Calculated properties

MgZnAs4 (F222) by HSE06 -> calculated minimum vertical gap between the valence and conduction bands 1.73 eV, density 4.74 g cm⁻³, ΔE vs. competing phases 48 meV/atom
InTiTaO6 (Pc), temperature: 300, bands: hse06, carriers: holes, doping: 19 by strained cells' levels (r²SCAN, without spin-orbit coupling) -> hole deformation potential 1.0 eV
Hf3GeO8 (P2/c) by r²SCAN, of the electrons alone, at long wavelengths -> RI 2.137, birefringence δ 0.061
RbSeO2F (Ama2) by r2SCAN -> magnetic moment 0.00 μB/atom
InAsO4 (Cmcm) by PBE -> magnetic moment 0.00 μB/atom
Ca3ZnMnO6 (R-3c) by r2SCAN -> largest local moment 2.48 Bohr magnetons, magnetization 0.00 T, energy gain of the FM state over the most stable alternative spin configuration -9 meV per magnetic atom; vs experiment: ordered moment 2.43 μB (for Mn, neutron powder diffraction)
PdGe2Se4 (P2/m) by HSE06 -> calculated VBM–CBM gap 1.31 eV
Na2Sm3O(BO3)3 (Cm) by r2SCAN -> ε∞ 3.11, frequency of the softest optical mode at the Brillouin-zone center -56 cm-1, maximum phonon frequency ω_max at Γ (with NAC) 1447 cm-1